Computed values

According to DD-r²SCANH, InS₃Sc [Cc] has a calculated widest band gap in the vicinity of the Fermi level of 3.039 eV and a calculated energy gap between occupied and unoccupied states of 3.039 eV. At the DFT-HSE06 level, Br₄KPdRb [Pmmm] shows a calculated widest band gap in the vicinity of the Fermi level of 2.726 eV and a calculated energy gap between occupied and unoccupied states of 2.726 eV. At the B3PW91 level, niobium on the tantalum site in tantalum phosphide [I4₁md] (doped with 25% niobium) (remark: doubtful) shows a calculated widest band gap in the vicinity of the Fermi level of 0.390 eV and a calculated energy gap between occupied and unoccupied states of 0.390 eV. Experimentally, undoped TaP (I41md) has a band gap of 0 eV (metallic, no gap). At the HSE06+D3(BJ) level, a neutral Br interstitial in RbVOBr4 [C2] (28-atom cell) (remark: doubtful) shows a calculated widest band gap in the vicinity of the Fermi level of 1.473 eV. According to DSH, a neutral missing potassium atom in CaH₄KRb [I4mm] (35-atom supercell) has a calculated widest band gap in the vicinity of the Fermi level of 4.421 eV, a calculated energy gap between occupied and unoccupied states of 1.256 eV, a total spin moment ms of the cell of 1 μB and a largest local spin magnetic moment μ_spin of 0.357 μB. At the DFT-PBEsol level, sulfur on the arsenic site in As₄Ca₅P₄ [C2/m] (1 of 8 replaced) (remark: doubtful) shows a calculated widest band gap in the vicinity of the Fermi level of 0.617 eV. According to EV93, Na2MnTeO6 [R3] has a calculated widest band gap in the vicinity of the Fermi level of 1.696 eV and a calculated energy gap between occupied and unoccupied states of 1.696 eV. At the DFT-HSE06 level, zirconium on the copper site in delafossite cuprous aluminate [R3̄m] (1 of 16 replaced) shows a calculated widest band gap in the vicinity of the Fermi level of 1.442 eV, a calculated energy gap between occupied and unoccupied states of 1.036 eV, a total spin moment ms of the cell of 3 μB and a largest local spin magnetic moment μ_spin of 0.689 μB. According to TPSSh, Al₃As₇Ga₄ [P1] has a calculated widest band gap in the vicinity of the Fermi level of 1.973 eV and a calculated energy gap between occupied and unoccupied states of 1.973 eV. At the DFT-HSE06 level, MoN₁₆Pt₇ [P1̄] (pair in the far arrangement) (remark: doubtful: the moment doesn't fit the electron count, so bands are partly filled on this k-mesh) shows a calculated widest band gap in the vicinity of the Fermi level of 0.748 eV, a calculated energy gap between occupied and unoccupied states of 0.000 eV, a total spin moment ms of the cell of 5.25 μB and a largest local spin magnetic moment μ_spin of 1.726 μB. At the HISS level, Cr₂O₄Ti [Fddd] shows a calculated widest band gap in the vicinity of the Fermi level of 4.032 eV, a calculated energy gap between occupied and unoccupied states of 4.032 eV and a largest local spin magnetic moment μ_spin of 3.214 μB. According to mBJ, a neutral missing nitrogen atom in Al₂NP [Pmn2₁] (32-atom supercell) has a calculated widest band gap in the vicinity of the Fermi level of 0.330 eV and a calculated energy gap between occupied and unoccupied states of 0.330 eV. According to r²SCAN0, phosphorus on the oxygen site in wurtzite beryllium oxide (doped with 2.78% phosphorus) has a calculated widest band gap in the vicinity of the Fermi level of 5.867 eV, a calculated energy gap between occupied and unoccupied states of 0.000 eV, a total spin moment ms of the cell of 1 μB and a largest local spin magnetic moment μ_spin of 0.358 μB. Experimentally, undoped BeO (P63mc) has a band gap of 10.4 eV. According to DFT (LDA), tin monoxide [P2₁2₁2₁] has a calculated widest band gap in the vicinity of the Fermi level of 0.538 eV and a calculated energy gap between occupied and unoccupied states of 0.538 eV. Measurements on SnO (P4/nmm) find a band gap of 0.7 eV. At the MS-PBEl level, tantalum on the lead site in rock-salt lead selenide [Fm3̄m] (1 of 16 replaced) (remark: doubtful: the moment doesn't fit the electron count, so bands are partly filled on this k-mesh) shows a calculated widest band gap in the vicinity of the Fermi level of 0.715 eV and a calculated energy gap between occupied and unoccupied states of 0.000 eV. As measured, undoped PbSe (Fm-3m) has a band gap of 0.28 eV (300 K, direct). At the DD-PBE0 level, vanadium on the bismuth site in Bi₂O₆Sr [P3̄1m] (1 of 6 replaced) shows a calculated widest band gap in the vicinity of the Fermi level of 3.508 eV and a calculated energy gap between occupied and unoccupied states of 3.508 eV. Experimentally, undoped Bi2O6Sr (P-31m) has an optical gap of 2.0 eV (diffuse reflectance). At the DFT-PBEsol level, a neutral selenium-on-tellurium antisite (next to 2 Cd and 2 Zn) in CdSe₂Te₂Zn₃ [Amm2] (32-atom supercell) shows a calculated widest band gap in the vicinity of the Fermi level of 0.655 eV and a calculated energy gap between occupied and unoccupied states of 0.655 eV. According to DFT (LDA), selenium on the tellurium site in stannite-type CdCu₂SnTe₄ (1 of 16 replaced) has a calculated widest band gap in the vicinity of the Fermi level of 0.295 eV and a calculated energy gap between occupied and unoccupied states of 0.000 eV. At the DFT (LDA) level, As substituting for S in BaAgSF [P4/nmm] (1 in 8) shows a calculated widest band gap in the vicinity of the Fermi level of 1.122 eV and a calculated energy gap between occupied and unoccupied states of 0.000 eV. At the DFT-HSE06 level, CrF₆LiSr [P312] shows a calculated widest band gap in the vicinity of the Fermi level of 5.941 eV, a calculated energy gap between occupied and unoccupied states of 5.941 eV and a largest local spin magnetic moment μ_spin of 2.862 μB. According to TASK, a neutral missing sulfur atom in Ac₂H₄S [R3̄m] (49-atom supercell) has a calculated widest band gap in the vicinity of the Fermi level of 2.297 eV and a calculated energy gap between occupied and unoccupied states of 1.420 eV. At the DFT (LDA) level, bismuth on the antimony site in AsB₄PSb₂ [I4̄2m] (1 of 8 replaced) shows a calculated widest band gap in the vicinity of the Fermi level of 0.581 eV and a calculated energy gap between occupied and unoccupied states of 0.581 eV. According to DFT-HSE06, a neutral S-on-Zn antisite (site 2 of 6) in Zn2STe [Cm] (36-atom cell) has a calculated widest band gap in the vicinity of the Fermi level of 1.170 eV and a calculated energy gap between occupied and unoccupied states of 1.170 eV. Experiment gives undoped ZnS0.5Te0.5 (alloy) a band gap of 2.36 eV. According to DSH, In substituting for Ga in chalcopyrite AgGaSe2 [I-42d] (1 in 8) has a calculated widest band gap in the vicinity of the Fermi level of 1.767 eV and a calculated energy gap between occupied and unoccupied states of 1.767 eV. Measurements on undoped AgGaSe2 (chalcopyrite, I-42d) find a band gap of 1.8 eV (298 K). According to M06-HF, a neutral Fe vacancy in RuFeP4 [P2/m] (24-atom cell) (remark: doubtful) has a calculated widest band gap in the vicinity of the Fermi level of 3.319 eV and a calculated energy gap between occupied and unoccupied states of 3.319 eV. According to PBE0, AuO₁₂Y₇ [P1] (pair arrangement: intermediate) has a calculated widest band gap in the vicinity of the Fermi level of 4.145 eV and a calculated energy gap between occupied and unoccupied states of 4.145 eV. At the DFT (LDA) level, GeSi₁₅ [Amm2] shows a calculated widest band gap in the vicinity of the Fermi level of 0.451 eV and a calculated energy gap between occupied and unoccupied states of 0.451 eV. According to DFT-r2SCAN, Ga substituting for Zn in Cu2ZnO4 [I41/amd] (1 in 4) (remark: not the ground state) has a calculated widest band gap in the vicinity of the Fermi level of 0.206 eV and a calculated energy gap between occupied and unoccupied states of 0.000 eV. At the DFT-HSE06 level, aluminum on the lead site (site 1 of 2) in lead(II,IV) oxide [Pbam] (1 of 12 replaced) shows a calculated widest band gap in the vicinity of the Fermi level of 1.658 eV and a calculated energy gap between occupied and unoccupied states of 0.000 eV. When undoped Pb3O4 (P42/mbc) is measured, the band gap is 2.1 eV (diffuse reflectance spectroscopy). According to r²SCAN+SOC, a neutral missing tellurium atom (next to 2 Sn and 3 Y) in AgSnTe₃Y [P2₁/m] (24-atom supercell) has a calculated widest band gap in the vicinity of the Fermi level of 0.520 eV and a calculated energy gap between occupied and unoccupied states of 0.520 eV. According to DFT-PBEsol, CdTe₅Zn₄ [I4̄] has a calculated widest band gap in the vicinity of the Fermi level of 1.093 eV and a calculated energy gap between occupied and unoccupied states of 1.093 eV. According to DFT-HSE06, WO3 [P-421m] has a calculated widest band gap in the vicinity of the Fermi level of 2.496 eV and a calculated energy gap between occupied and unoccupied states of 2.496 eV. As measured, WO3 (γ, monoclinic I) has a band gap of 2.6 eV (298 K).